crystal & space group & system & theory & result & lab value \\
\hline
LiCuO2 & P21/c & - & r2SCAN+U & magnetic moment per atom 0.00 μB/atom & - \\
Li$_2$NiO$_4$Pb & P2/c & - & r2SCAN+U & mean atomic volume 10.4 Å³ per atom & - \\
AsBiO$_3$ & P2$_1$ & - & r2SCAN+D4 & magnetic moment per atom 0.00 μB/atom & - \\
AlO$_9$SrTaTh$_2$ & P2$_1$ & - & r2SCAN & magnetic moment per atom 0.00 μB/atom & - \\
hexagonal delafossite copper scandium oxide & - & - & r2SCAN & band gap temperature coefficient near 300 K at fixed lattice (r2SCAN phonons) -0.418 meV/K & - \\
B$_3$BiC$_3$PdSc$_2$ & R3 & temperature: 300 & r2SCAN & κ$_L$ along the highest-κ direction at room temperature (r2SCAN, BTE) 25.86 W/(m·K); r2SCAN-BTE orientationally averaged lattice thermal conductivity at room temperature in the isotopically pure limit 22.73 W/(m·K); Γ$_{4ph}$/Γ$_{total}$ of heat-carrying phonons at room temperature (r2SCAN, BTE) 5.2 %; Λ$_{50}$ at room temperature (phonon BTE, r2SCAN) 23.4 nm; κ$_{lat}$ along the a axis at room temperature from the phonon Boltzmann equation in r2SCAN 25.86 W/(m·K); κ$_{ph}$(300 K) parallel to b from the Peierls–Boltzmann equation at the r²SCAN level 25.86 W/(m·K) & - \\
sodium iodate & R3c & - & r2SCAN & theoretical density 4.22 g cm⁻³; energy above the lowest-energy combination of other phases 32 meV per atom; cohesive energy 3.10 eV atom⁻¹ & NaIO3 (orthorhombic, Pnma): density 4.277 g/cm³ (290.65 K) \\
SSe$_2$Zr & P2$_1$/m & carriers: both & HSE06 with spin-orbit coupling where it matters, at 300 K & electron density-of-states effective mass (HSE06) 0.82 m0; hole density-of-states effective mass (HSE06) 3.42 m0 & - \\
CaFS$_2$Sb & Pca2$_1$ & - & r2SCAN+rVV10 & E$_f$ -1.95 eV atom⁻¹ & - \\
alpha-zirconium monosilicide & - & - & r2SCAN & mean atomic volume 17.7 Å³ per atom & volume 17.41 Å³/atom (diffraction) \\
(0001) S$_2$TaTl$_3$ surface & P$\bar{6}$m2 & - & r2SCAN+rVV10 & surface energy per unit area 0.36 J m-2 & - \\
In$_4$N$_4$OZn & R3m & - & r2SCAN+rVV10 & theoretical density 6.68 g cm⁻³; energy above the lowest-energy combination of other phases 40 meV per atom; cohesive energy 3.84 eV atom⁻¹ & - \\